{"formula": "rutile SnO2", "sg": "P42/mnm", "case": "at 8 GPa", "xc": "LDA", "volume [Å³ per atom]": 11.5, "experiment": "SnO2 (P42/mnm) at ambient pressure: volume = 11.92 Å³/atom (diffraction)"}
{"formula": "chalcopyrite CuInTe2", "xc": "optB88-vdW", "volume [Å³ per atom]": 31.1, "experiment": "volume = 29.33 Å³/atom (diffraction)"}
{"formula": "Pb2SiGe3", "sg": "P3m1", "xc": "PET-OMat-S (machine-learned potential)", "volume [Å³ per atom]": 29.3}
{"formula": "ZrTi3O8", "sg": "P2/m", "xc": "rigid-ion Morse (force field)", "volume [Å³ per atom]": 11.0}
{"formula": "Ba3ZrTi2O9", "sg": "P4mm", "xc": "rigid-ion Morse (force field)", "remark": "doubtful", "volume [Å³ per atom]": 13.5}
{"formula": "YSc2InN4", "sg": "R-3m", "xc": "PET-MAD-S 1.6+D3(BJ) (machine-learned potential)", "volume [Å³ per atom]": 12.3}
{"formula": "Al4Te2SeS", "sg": "P3m1", "case": "-3% biaxial strain parallel to (0001)", "xc": "PBE+D3(BJ)", "volume [Å³ per atom]": 25.4}
{"formula": "SnMgSe2", "sg": "P4mm", "case": "under 4 GPa", "xc": "rev-vdW-DF2", "volume [Å³ per atom]": 23.1}
{"formula": "Ge3SiC2", "sg": "P3m1", "case": "under 2 GPa", "xc": "LDA", "volume [Å³ per atom]": 14.3}
{"formula": "D019 YAl3", "sg": "P63/mmc", "case": "-3.6% biaxial strain parallel to (0001)", "xc": "PBEsol", "volume [Å³ per atom]": 18.4}
{"formula": "Hf2ZrS3Se3", "sg": "P3m1", "case": "+0.75% biaxial strain parallel to (0001)", "xc": "rev-vdW-DF2", "volume [Å³ per atom]": 23.8}
{"formula": "InHF2", "sg": "P4/mmm", "case": "+3% biaxial strain parallel to (001)", "xc": "PBEsol", "volume [Å³ per atom]": 17.2}
{"formula": "Co3NiSi8", "sg": "C2/m", "case": "+0.8% biaxial strain in the (100) plane", "xc": "GFN1-xTB (tight binding)", "volume [Å³ per atom]": 14.0}
{"formula": "TiNbC2", "sg": "P4/mmm", "case": "+4.5% biaxial strain in the (001) plane", "xc": "PBEsol", "volume [Å³ per atom]": 11.3}
{"formula": "TlGaPAs", "sg": "Pmm2", "case": "+1.5% biaxial strain in the (001) plane", "xc": "AM05", "volume [Å³ per atom]": 25.8}
{"formula": "Hf2SiN4", "sg": "I-42d", "case": "+2.4% biaxial strain parallel to (001)", "xc": "MACE-MPA-0+D3(BJ) (machine-learned potential)", "volume [Å³ per atom]": 12.5}
{"formula": "Zn4S3O", "sg": "Cm", "case": "+2.4% biaxial strain in the (010) plane", "xc": "PBEsol", "volume [Å³ per atom]": 17.7}
{"formula": "YLuAl2O6", "sg": "P-3m1", "xc": "r2SCAN", "volume [Å³ per atom]": 11.5}
{"formula": "SnRuAs2", "sg": "R3m", "case": "under 0.5 GPa", "xc": "PBEsol", "volume [Å³ per atom]": 23.5}
{"formula": "ZnSnN2", "sg": "P3m1", "xc": "SevenNet-l3i5 (machine-learned potential)", "volume [Å³ per atom]": 14.1}
{"formula": "anatase TiO2", "case": "-0.75% biaxial strain parallel to (001)", "xc": "Buckingham (force field)", "volume [Å³ per atom]": 11.3, "experiment": "unstrained TiO2 (I41/amd): volume = 11.36 Å³/atom (diffraction)"}
{"formula": "HgZn2SeTe2", "sg": "P3m1", "case": "-1.2% biaxial strain parallel to (0001)", "xc": "PBEsol", "volume [Å³ per atom]": 27.7}
{"formula": "monoclinic GaAlO3", "xc": "MACE-MPA-0 (machine-learned potential)", "volume [Å³ per atom]": 10.4}
{"formula": "SnSSe", "sg": "P3m1", "case": "+2.4% biaxial strain parallel to (0001)", "xc": "CHGNet 0.3.0+D3(BJ) (machine-learned potential)", "volume [Å³ per atom]": 23.8}